Calculated properties

formula	symmetry	system	experimental value	theory	result
Fe5Pt4Ni	Pmmm	+2.4% (001) biaxial strain	-	r²SCAN	V/N 13.9 Å^3/atom
LaAgO3	Ama2	-	-	WC	calculated band-gap energy 1.31 eV
RbCrTeO6	P312	at 15 GPa	-	DFT-LDA	magnetization M 0.11 μB per atom
LaPtSbO6	P312	-1.6% (10-10) biaxial strain	-	SCAN	calculated minimum direct band gap 3.024 eV
AlB2-type manganese diboride	-	under +2.25% shear between [1-100] and [0001]	unstrained MnB2 (AlB2 type, P6/mmm): saturation moment per atom = 0.0833 μB (bulk magnetic measurements)	HSE	magnetization M 0.00 μB per atom
Sn4Te3Se	Pm-3m	-	-	GGA-PBEsol	V/N 29.6 Å^3/atom
Y4AuHg	P4/mmm	keeping the Y4AuZn lattice	-	MACE-MPA-0 (machine-learned potential)	Hill-averaged shear modulus G_H 23.11 GPa; E_VRH 61.41 GPa; c11 89.96 GPa; c12 41.16 GPa; c13 51.51 GPa; c33 69.96 GPa
Y4PtGa3	Imm2	-	-	r2SCAN+SOC	electronic density of states near the Fermi level (within about 0.2 eV) 0.612 states/eV per atom
C8H6N2O2S4	P-1	P = 1.5 GPa	-	BEEF-vdW	average electron effective mass 0.83 m₀
Mg2WN3	C2/c	-	-	SevenNet-l3i5 (machine-learned potential)	softest optical mode frequency at q = 0 (negative if unstable) -33.89 cm⁻¹
VPO5 (vanadyl phosphate)	P4/nmm	-	VPO5 (Pnma): volume = 11.87 Å³/atom (diffraction)	rev-vdW-DF2	V/N 11.6 Å^3/atom
PbGe2SSe2	P3m1	-	-	HSE	calculated minimum direct band gap 0.318 eV; directionally averaged hole effective mass (harmonic mean) 0.092 m₀